A tin-on-germanium substitution (8-fold site) in Pd25Ge9 [P-3, No. 147] (1 in 9) was studied in HSE06, where its mean density of states in a window of roughly ±0.4 eV centred on EF equals 0.325 states/eV per atom.

A neutral copper vacancy (site 3 of 3) in CoNi3Cu4 [Cmm2, No. 35] (32-atom cell, from the pure elements) was studied in r2SCAN+rVV10, where its E_f equals 1.54 eV.

N substituting for O (3-fold site) in NaRuBi2O6 [R3] (1 in 18) was studied in PBEsol, where its mean density of states in a window of roughly ±0.4 eV centred on EF equals 0.442 states/eV per atom.

Within PET-OMat-S (machine-learned potential), N substituting for Se in rock-salt ScSe [Fm-3m] (1 in 16) is found to have a substitution energy of -0.45 eV.

Within PBEsol, the (001) surface of EuI2 [Pnma] (8.2 Å film) is found to have an electron affinity (EA) of 3.19 eV.

Within r²SCAN, a Fe5Al6(001) slab [Immm, No. 71] (5.9 Å film) is found to have a mean density of states in a window of roughly ±0.2 eV centred on EF of 0.533 states/eV per atom, a spin polarisation near the Fermi level of -32.28 % and a largest local magnetic moment (spin contribution) of 2.398 Bohr magnetons.

Within PBEsol, a selenium-on-boron substitution (site 1 of 4) in Fe5NiB6 [Amm2, No. 38] (1 in 18) is found to have a substitution energy of 3.96 eV.

An aluminum-on-zinc substitution in HfIr2Zn [Fm-3m, No. 225] (1 in 8) was studied in PBEsol (remark: doubtful), where its substitution energy equals -0.95 eV.

K2LiAgSe2 [P-4m2, No. 115] was studied in SCAN0 (remark: doubtful: it includes the strain energy of another functional's geometry), where its ΔH_mix relative to KAgSe (P4/nmm) and KLiSe (P4/nmm) equals -1.875 meV per atom.

Within r2SCAN+D3(BJ), a nanosheet of GaS2 [P-1, No. 2] (3 layers) is found to have an electron effective mass m* of 0.36 m0.

a LiTiTe2(10-10) slab [P-3m1, No. 164] (10.1 Å film) was studied in r²SCAN, where its WF equals 4.69 eV.

Within HSE06+D3, a nanosheet of Hf2TiS4Se2 [C2/m, No. 12] (2 layers) is found to have a calculated minimum direct band gap of 1.117 eV.

Within HSE06, a neutral tantalum vacancy (site 3 of 3) in Ta3W3Mo [Cm, No. 8] (28-atom cell, from the pure elements) (remark: doubtful: it includes the strain energy of another functional's geometry) is found to have an E_f of 4.40 eV.

Within PBEsol, ScPdGa [P-6m2, No. 187] is found to have a C13 of 69.30 GPa, a C33 of 119.6 GPa, a C44 of 37.68 GPa, a Hill-averaged Poisson ratio of 0.334, an aggregate compressional wave velocity VP of 4.827 km s⁻¹ and a transverse elastic wave velocity in the polycrystal of 2.412 km s⁻¹.

Within BLYP, a MgH2OCl2(100) slab [Pnma, No. 62] (13.2 Å film) (remark: doubtful: it includes the strain energy of another functional's geometry) is found to have a γ_surf of 0.19 J/m².

Within PBEsol, an In2B2PAs3(010) slab [Cm, No. 8] (9.3 Å film) is found to have an electron affinity (EA) of 4.09 eV.

Within HSE06, NbNi2Zn3 [P4/mmm, No. 123] (remark: doubtful: it includes the strain energy of another functional's geometry) is found to have a formation energy of -0.17 eV per atom.

A germanium-on-chromium substitution (12-fold site) in Cr23C6 [Fm-3m, No. 225] (1 in 23) was studied in r²SCAN, where its substitution energy equals -1.17 eV.

Within r²SCAN, Pt2Te2Se3S5 [P1, No. 1] (remark: doubtful: it includes the strain energy of another functional's geometry) is found to have a formation energy of -0.14 eV per atom.

Within optB88-vdW, a cadmium-on-aluminum substitution in C15 ScAl2 (1 in 16) is found to have a mean density of states in a window of roughly ±0.4 eV centred on EF of 0.598 states/eV per atom.

a L12 TiRh3(111) slab (11.0 Å film) was studied in r²SCAN, where its WF equals 4.64 eV.

an InBiO2(11-20) slab [R-3m, No. 166] (8.4 Å film) was studied in SevenNet-l3i5 (machine-learned potential), where its γ_surf equals 0.58 J/m².

RhAu2Zn3 [P4/mmm] was studied in AM05, where its mean density of states in a window of roughly ±0.4 eV centred on EF equals 0.269 states/eV per atom.

A zinc-on-chromium substitution (site 1 of 2) in ScVCr2O6 [R3, No. 146] (1 in 8) was studied in LDA (remark: doubtful: it includes the strain energy of another functional's geometry), where its substitution energy equals 0.73 eV.

Within HISS, a zinc-on-carbon substitution in CuCNS [P63mc, No. 186] (1 in 8) (remark: doubtful) is found to have a calculated largest gap near EF of 1.948 eV. Experiment gives undoped CuCNS (P63mc) a band gap of 3.6 eV.

LiHg2GaTe4 [I-42m, No. 121] was studied in PET-MAD-S 1.6 (machine-learned potential), where its bulk modulus B0 equals 33 GPa.

A (110)-oriented film of NiAl5 (about 8 Å thick, with Ti for the outermost Al) was studied in r²SCAN, where its mean density of states in a window of roughly ±0.2 eV centred on EF equals 0.625 states/eV per atom, its spin polarisation near the Fermi level equals 3.92 % and its largest local magnetic moment (spin contribution) equals 0.576 Bohr magnetons.

Cs3RbAg2PAs [Pm, No. 6] was studied in MACE-MPA-0 (machine-learned potential), where its transverse elastic wave velocity in the polycrystal equals 1.254 km s⁻¹ and its Debye temperature from elastic constants equals 126.9 K.

Ge substituting for C (next to 6 Zr) in Hf3Zr3C2N4 [P3m1] (1 in 6) was studied in r²SCAN, where its substitution energy equals 3.85 eV.

Within PET-OMAD-S (machine-learned potential), W2RuIr [C2/m] is found to have a VRH shear modulus G of 149.3 GPa, an E_VRH of 387.2 GPa, a maximum zone-centre vibrational frequency of the computational cell of 242.2 1/cm, a ΔH_mix relative to WIr (Pmma) and WRu (Pmma) of -13.15 meV per atom, a Hill-averaged Poisson ratio of 0.297 and an aggregate compressional wave velocity VP of 5.246 km s⁻¹.

Pt substituting for Sn in Cu2HgSnS4 [I-42m] (1 in 5) was studied in LDA (remark: doubtful: it includes the strain energy of another functional's geometry), where its substitution energy equals 1.54 eV.

Within PBEsol, a neutral iron-on-zinc antisite (next to 4 Ni and 8 Zn) in FeNiZn2 [P4mm, No. 99] (32-atom cell, from the pure elements) is found to have an E_f of 0.61 eV.